Calculated properties

| formula | space group | case | measured | method | volume [Å³/atom] |
|---|---|---|---|---|---|
| Ag16BiIn15Se16S16 | C2 | - | - | HSEsol | 25.6 |
| Sc2GeTe | #194 | NM calculation | - | r2SCAN | 23.4 |
| Ra3In4O9 | #166 | - | - | r2SCAN | 15.8 |
| BiSc6Te3 | P21/m | - | - | r2SCAN | 25.6 |
| InAsTe3 | #160 | - | - | r2SCAN+rVV10 | 29.7 |
| LaCu3 | P63/mmc | - | - | r2SCAN | 18.8 |
| Y2O2(O2) | #12 | - | Y2O2(O2) (P21/c): volume = 17.16 Å³/atom (diffraction) | HSE06 | 12.8 |
| Pb3Te4 | #12 | NM calculation | - | r2SCAN+rVV10 | 35.9 |
| Zr2NiGa8 | #123 | - | - | r2SCAN | 16.4 |
| LuAl7Ge8O28 | #1 | NM calculation | - | HSE06 | 11.8 |
| CaAg8Al7Te16 | #82 | - | - | HSEsol | 30.5 |
| NdScSb | I4/mmm | - | - | r2SCAN | 27.6 |
| wolframite-type scandium niobate | #13 | - | - | r2SCAN+rVV10 | 11.5 |
| Co11Ga24Al | #139 | - | - | r2SCAN | 14.9 |
| TiTc2Sb | #225 | - | - | PBEsol | 15.4 |
| Sb8Te3 | R-3m | - | - | vdW-DF3-opt2 | 31.8 |
| barium triselenide | #113 | - | volume = 28.15 Å³/atom (diffraction) | r2SCAN | 29.0 |
| Ho2Tl3 | P4/m | - | - | r2SCAN | 26.5 |
| TbCoGe | Pnma | - | - | r2SCAN | 17.8 |
| Ce2Ir12Si7 | P-6 | - | - | r2SCAN | 15.1 |
| ScIn | P4/mmm | - | - | r2SCAN | 22.3 |
| Ti2TcOs | Fm-3m | - | - | r2SCAN | 14.7 |
| rubidium carbonate | #14 | - | volume = 17.98 Å³/atom (diffraction) | r2SCAN | 18.0 |
| Ca7Pd8GeTe8O48 | #143 | - | - | r2SCAN | 12.9 |